{"formula": "ordered Hf₀.₅Zr₀.₅N", "sg": "P4/nmm", "case": "(110)-plane biaxial strain: -3.6%, cell clamped out of plane", "xc": "DFT (PBE)", "remark": "doubtful", "electronic density of states near the Fermi level (within about 0.4 eV) [states/eV per atom]": 0.277}
{"formula": "TaSiC₂", "sg": "P3m1", "xc": "SevenNet-0 (machine-learned potential)", "V/N [Å^3/atom]": 12}
{"formula": "RuPb₂TaO₆", "sg": "Fm-3m", "xc": "DFT (PBE)", "magnetic moment [μ_B/atom]": 0.1}
{"formula": "Mo₄GaTe₈", "sg": "F-43m", "case": "biaxially strained by +2% in the (001) plane", "xc": "DFT (PBE)", "remark": "doubtful: the average over energy may be far from the value at the Fermi level itself, and can even change the other way", "electronic density of states near the Fermi level (within about 0.4 eV) [states/eV per atom]": 0.391, "spin polarization near the Fermi level [%]": -24.67}
{"formula": "ordered Mg₀.₅Zn₀.₅O", "sg": "P3m1", "case": "ordered, space group P3m1, 33% unlike pairs", "xc": "MACE-MPA-0 (machine-learned potential)", "energy relative to the P3m1 ordering with 17% unlike pairs [meV atom⁻¹]": -2.030}
{"formula": "CuPt-ordered InAs₀.₅Sb₀.₅", "sg": "R3m", "case": "biaxially strained by -1.6% in the (11-20) plane", "xc": "DFT (PBEsol)", "cell parameter a [Å]": 4.421, "length of lattice vector c [Å]": 21.53, "calculated density [g/cc]": 5.745, "mean NN distance [Å]": 2.663, "shortest bond length from As to its first coordination sphere [Å]": 2.615, "maximum first-shell As–neighbour separation r_max [Å]": 2.689}
{"formula": "ordered Si₀.₅Ge₀.₅", "sg": "R3m", "case": "biaxially strained by +0.5% in the (11-20) plane", "xc": "GFN1-xTB (tight binding)", "energy difference ΔE with respect to the unstrained lattice [meV atom⁻¹]": 0.536, "average in-plane stress (σxx + σyy)/2 (tensile > 0) [GPa]": 0.737}
{"formula": "wurtzite AlAs", "sg": "P63mc", "case": "+1% biaxial strain in the (0001) plane", "xc": "CHGNet 0.3.0 (machine-learned potential)", "V/N [Å^3/atom]": 24, "expt.": "unstrained AlAs (F-43m): volume 22.67 Å³/atom (diffraction)"}
{"formula": "Tl₆VNbO₈", "sg": "Amm2", "case": "biaxially strained by +0.8% in the (001) plane", "xc": "PET-OMAD-S (machine-learned potential)", "energy difference ΔE with respect to the unstrained lattice [meV atom⁻¹]": 0.398, "average in-plane stress (σxx + σyy)/2 (tensile > 0) [GPa]": 0.401}
{"formula": "Ta₂Se₅", "sg": "Cmmm", "xc": "DFT (PBE)", "formation energy [eV atom⁻¹]": -0.4}
{"formula": "SnReS₄", "sg": "P-6m2", "xc": "PBE+D3(BJ)", "remark": "without LO-TO splitting", "highest-frequency Γ mode without LO–TO splitting [1/cm]": 397}
{"formula": "vacancy-ordered double perovskite Cs2WCl6", "sg": "Fm-3m", "xc": "DFT (PBE)", "V/N [Å^3/atom]": 33, "expt.": "volume 29.87 Å³/atom (293 K, diffraction)"}